Simulation summary

crystal, symmetry, system, observed, method, calculated band gap [eV]
MgCdZnO3, P3m1, -0.5% biaxial strain in the (0001) plane, -, HSE06 hybrid DFT, 1.3
ordered Hf0.75Ti0.25O2, "P-4m2, tetragonal", in the Hf3ZrO8 lattice, -, HSE06 hybrid DFT, 3.7
GeN4Si2, "P2_1/m, monoclinic", -, -, HSE06@PBE, 5.0
Ge2MgO4Sn, "I4mm, tetragonal", at 1.5 GPa, -, r2SCAN meta-GGA, 1.1
C2SiTi, "R3m, rhombohedral", in the HfSiC2 lattice, -, DFT-LDA, 1.2
AlCdInO4, "R3m, rhombohedral", under biaxial strain of +1.6% in the (11-20) plane, -, revPBE+D3, 1.0
AlN2OTa, "C2/m, monoclinic", -, -, HSE06@PBE, 2.7
MoS2Se2W, "Cm, monoclinic", -0.8% uniaxial strain parallel to [010], "MoS2Se2W (alloy, P63/mmc): optical gap = 1.74 eV (nanostructure, UV-Vis absorbance)", HSE06@PBE, 1.2
Al2Ru, "I4/mmm, tetragonal", -0.5% uniaxial strain parallel to [100], "unstrained Al2Ru (Fddd): band gap = 0.3 eV (polycrystal, 95% dense, Arrhenius fit of resistivity above 500 K)", DFT (PBE), 0.0
CoO6Sr2Ti, "P4/mmm, tetragonal", +3% uniaxial strain parallel to [001], -, DFT-LDA, 0.0
N2NbRu2, "R3m, rhombohedral", -, -, r2SCAN meta-GGA, 0.0
ordered GaSe0.875S0.125, "P3m1, trigonal", under biaxial strain of +1% in the (0001) plane, -, HSE06@PBE, 1.3
HfO8Ti2V, "P2, monoclinic", -, -, AM05, 0.0
wurtzite gallium(III) arsenide, -, -, "GaAs (sphalerite, F-43m): band gap = 1.43 eV (at Γ)", HSE06@PBE, 1.2
Li2MoO6Zr, "R3, rhombohedral", -, -, HSE06@PBE, 4.5
Ag11NiSbSn3, "Pm, monoclinic", "-3% equibiaxial strain in (100), other strain components zero", -, DFT-LDA, 0.0
Sr2HfZrO6, Amm2, -, -, HSE06@PBE, 5.4
InGaPAs, P3m1, -0.8% biaxial strain in the (0001) plane, -, DFT (PBEsol), 0.0
ordered Cd0.25Zn0.75Te, "P3m1, trigonal", +1% uniaxial strain parallel to [0001], -, PBE+D4, 0.9
PbS2Zn, "P-6m2, hexagonal", at 1 GPa, -, PBE0@PBE, 2.3
ordered PbS0.5Se0.5, -, "nanosheet, biaxial in-plane strain ε = +1.5%", -, PBE0@PBE, 2.4
cubic lithium sulphide, -, under biaxial strain of -1% in the (001) plane, -, HSE06@PBE, 4.3
GeHf2O8Zr, "Pmm2, orthorhombic", -, -, DFT (PBEsol), 2.1
h-BN, P63/mmc, at 3 GPa, "BN (hexagonal, P63/mmc) at ambient pressure: band gap = 5.8 eV (direct)", GW (G₀W₀@PBE), 4.7
HfTiO4, P4/nbm, -1.6% biaxial strain in the (001) plane, "HfTiO4 (orthorhombic, Pbcn): optical gap = 3.42 eV (film, annealed, indirect allowed transition, XPS Hf:Ti 0.38:0.62, optical absorption)", revPBE, 3.1
galena (PbS), Fm-3m, started as rocksalt, band gap = 0.42 eV (NaCl type), GW (G₀W₀@PBE), 0.6
Janus SSeSn, -, -, "SSeSn (alloy, P-3m1): band gap = 1.59 eV (nanostructure, diffuse reflectance)", HSE06 hybrid DFT, 1.5
Ba2MoO6Ti, "Fm-3m, cubic", -, -, optB88-vdW, 0.0
BrCl3LiNa3, "R3m, rhombohedral", -, -, HSE06@PBE, 5.7
1T-hafnium disulphide, -, -, band gap = 2.0 eV (indirect), LDA (VWN)+SOC, 0.6
tetragonal potassium hexachlorostannate(IV), -, -, -, WC, 2.7
NbO8Ru3, "Cmmm, orthorhombic", -, -, SCAN, 0.0